DFT results

* cubic SrTiO₃ [Pm-3m], pressure: 7.5 GPa: GW (G0W0 from PBE) theoretical band gap E_g 3.4 eV [experiment: SrTiO3 (cubic perovskite, Pm-3m) at ambient pressure: band gap 3.2 eV]
* ordered PbS₀.₅Se₀.₅ [Pmmn], pressure: 1.5 GPa: optB88-vdW theoretical band gap E_g 0.4 eV [experiment: PbS0.5Se0.5 (alloy, Fm-3m) at ambient pressure: band gap 0.33 eV (300 K)]
* SrPb2TeO6 [Fm-3m]: DFT-LDA theoretical band gap E_g 2.0 eV
* La3Rh2 [R-3]: BLYP theoretical band gap E_g 0.0 eV
* yttrium scandium indium nitride Y₃Sc₂InN₆ [P3m1], biaxial ε_∥ = +1%, (0001) plane: HSE06 hybrid DFT theoretical band gap E_g 1.5 eV
* SrAgSF [P4/nmm], -1.2% uniaxial deformation along [001]: HSE06@PBE theoretical band gap E_g 2.4 eV
* cesium sodium yttrium chloride Cs₂NaYCl₆ [Fm-3m]: r2SCAN meta-GGA theoretical band gap E_g 5.7 eV
* cesium cadmium lead bromide Cs₄CdPb₃Br₁₂ [Im-3m], biaxial ε_∥ = +2.4%, (001) plane: DFT (PBEsol) theoretical band gap E_g 1.4 eV
* copper indium oxide CuInO₂ [R3m]: WC theoretical band gap E_g 0.0 eV
* Ga₅P₂Bi₃ [Imm2], biaxial ε_∥ = -4.5%, (100) plane: DFT (PBE) theoretical band gap E_g 0.0 eV
* YSc2N3 [P-3m1], at 3 GPa: SCAN theoretical band gap E_g 0.3 eV
* hafnium tin oxide HfSnO₄ [P2₁], at the lattice parameters of HfTiO₄: DFT (PBE) theoretical band gap E_g 3.3 eV